* cubic Cs$_2$NaYbI$_6$ (Fm$\bar{3}$m): r²SCAN+rVV10 volume 43.6 A^3/atom
* GeMnSe4 (C2/m): rVV10 frequency of the lowest Γ-point optical mode (negative values denote imaginary frequencies) 76.92 cm^-1
* tetragonal GdNiSi (I4$_1$md): PBEsol+U density of states N(E) averaged over approximately E$_F$ ± 0.2 eV 0.725 states/eV per atom, near-E$_F$ spin polarization 7.26 %, maximum local spin moment 6.934 μB
* orthorhombic HgWO$_4$ (mercury tungstate) (Cmcm): r²SCAN (remark: doubtful: two programs disagree under PBEsol) total energy with respect to the I41/a structure 7.98 meV atom⁻¹
* FeRh2S4 (P-1), +1% uniaxial strain along [001]: r²SCAN net magnetization 0.00 μ_B/atom
* rhombohedral Rh$_2$CoPtAl$_4$ (R$\bar{3}$m): PBEsol frequency of the lowest Γ-point optical mode (negative values denote imaginary frequencies) 122.7 cm^-1
* HfTa2SiC4 (P3m1), on the lattice of HfTi2SiC4: r²SCAN theoretical band gap 0.00 eV
* trigonal Au$_4$Ga$_3$Bi$_3$ (P3m1), (0001) biaxial strain, ε = +1%: MS-PBEl density of states N(E) averaged over approximately E$_F$ ± 0.2 eV 0.387 states/eV per atom
* cubic InCuSb (F$\bar{4}$3m): WC (remark: doubtful) Fermi-surface average of v$_F$ 9.825 10⁵ m/s
* hexagonal W$_3$VSe$_8$ (P$\bar{6}$m2): MS0 maximum local spin moment 1.125 μB
* triclinic C$_{24}$H$_{15}$F$_6$O$_8$SbS$_8$ (P$\bar{1}$): SevenNet-l3i5+D3(BJ) (machine-learned potential) enthalpy of formation -0.50 eV per atom
* orthorhombic InAl$_3$As$_3$P (Amm2): PBEsol+D3(BJ) theoretical E$_g$^dir 1.081 eV
* Mg5Pd4Pt (P4/mmm), +2.25% shear strain between [100] and [001]: N12-SX theoretical band gap 0.00 eV
* Cd3Be5Te8 (R3m): PET-MAD-S 1.6 (machine-learned potential) frequency of the lowest Γ-point optical mode (negative values denote imaginary frequencies) 18.35 cm^-1
* trigonal InAl$_5$SbAs$_5$ (P3m1): HSE06 (remark: doubtful: it includes the strain energy of another functional's geometry) enthalpy of formation -0.51 eV per atom
* orthorhombic V$_{11}$Co (Immm), -1.2% [001] uniaxial strain: PBEsol volume 12.6 A^3/atom
* Ta3Nb2CrC6 (P3m1): PBEsol+DMFT maximum dynamically screened moment of a d shell in the paramagnetic state 1.345 μB, largest instantaneous d-shell magnetic moment 2.243 μB, m*/m$_{band}$ 2.459
* Pb3Nb2SnO9 (P-3m1): HSE06 volume 13.4 A^3/atom
* trigonal CoPt (P$\bar{3}$m1): r²SCAN volume 13.4 A^3/atom [experimental value: CoPt (P4/mmm): volume 13.34 Å³/atom (diffraction)]
* triclinic MgGaAlSe$_2$STe (P1): PBEsol enthalpy of formation -0.80 eV per atom
* La₂MnAlSe₆ (Fm-3m, no. 225): PET-OMat-S (machine-learned potential) frequency of the lowest Γ-point optical mode (negative values denote imaginary frequencies) -103.2 cm^-1
* ZrCrSb (Pnma), -0.8% uniaxial strain along [010]: r²SCAN maximum local spin moment 3.442 μB, strain energy per atom 0.457 meV atom⁻¹, uniaxial stress σ (positive in tension) -0.943 GPa
* orthorhombic Co$_2$Au$_2$In$_3$Sn (Pmm2): SOGGA net magnetization 0.23 μ_B/atom
* LiMgLa2Ru2Si4 (C222), -1.5% biaxial strain in the (001) plane: PBEsol density of states N(E) averaged over approximately E$_F$ ± 0.2 eV 0.721 states/eV per atom, strain energy per atom 5.029 meV atom⁻¹, direction-averaged in-plane stress σ$_{ip}$ (positive for tension) -3.013 GPa